Within DFT-HSE06, NaLi₂H₃ (space group P3̄m1) (+2% uniaxial strain along [11-20]) is found to have a calculated bandgap of 4.7 eV.
Hf₃S₄Se₂ (space group P3̄m1) (+2.25% shear strain between [0001] and [1-100]) was studied in rev-vdW-DF2 (remark: doubtful: the gap is so narrow that the bands may be crossed or inverted), where its calculated bandgap equals 0.1 eV.
Within DFT (LDA), Nb4AlC3 (space group P63/mmc) (+3.6% shear strain between [1-100] and [11-20]) is found to have a calculated bandgap of 0.0 eV. In experiments on unstrained Nb4AlC3 (Ti4AlN3 type, P63/mmc), the band gap is 0 eV (metallic, no gap).
Within rev-vdW-DF2, CdSnO2 (space group P4mm) is found to have a calculated bandgap of 0.6 eV.
Within DFT (LDA), B2 LiMg is found to have a calculated bandgap of 0.0 eV.
Within DFT-PBE, Ti₄Mo₂AlSn (space group R3̄m) is found to have a calculated bandgap of 0.0 eV.
Within GW (G0W0@PBE), LaAlO3 (space group P3m1) is found to have a calculated bandgap of 3.1 eV. Measurements on LaAlO3 (R-3c) find a band gap of 5.6 eV (single crystal, optical measurement).
GaSb (space group Pm3̄m) was studied in HSE06+D3(BJ), where its calculated bandgap equals 0.0 eV. In experiments on GaSb (F-43m), the band gap is 0.73 eV (298 K).
Within HSE03, SbFeO₂F₂ (space group C2/c) (at 2 GPa) is found to have a calculated bandgap of 2.0 eV.
Sr₂SnZrO₆ (space group Amm2) (at 4 GPa) was studied in HSE06@PBE, where its calculated bandgap equals 4.3 eV.
Within SCAN, NiAs-type MoN (+1.5% biaxial strain in the (0001) plane) is found to have a calculated bandgap of 0.0 eV. Measurements on unstrained MoN (phase not stated) find a band gap of 0 eV (a metal, no gap).
CSi2O6 (space group C222) was studied in B3LYP, where its calculated bandgap equals 8.1 eV.
Within PBE0@PBE, ordered Sb₂Se₁.₅S₁.₅ (space group Pmn2₁) is found to have a calculated bandgap of 2.0 eV. In experiments on Sb2Se1.5S1.5 (alloy, Pnma), the band gap is 1.33 eV (nanostructure, optical absorption).
A sheet of SnPtSe4 (+2% biaxial strain in its plane) was studied in DFT (LDA), where its calculated bandgap equals 0.9 eV.
Within GLLB-SC, ordered Si₀.₇₅Ge₀.₂₅O₂ (space group Pmmm) is found to have a calculated bandgap of 6.6 eV.
Within HSE06@PBE, a two-dimensional crystal of BiSb₅Se₉ is found to have a calculated bandgap of 1.0 eV.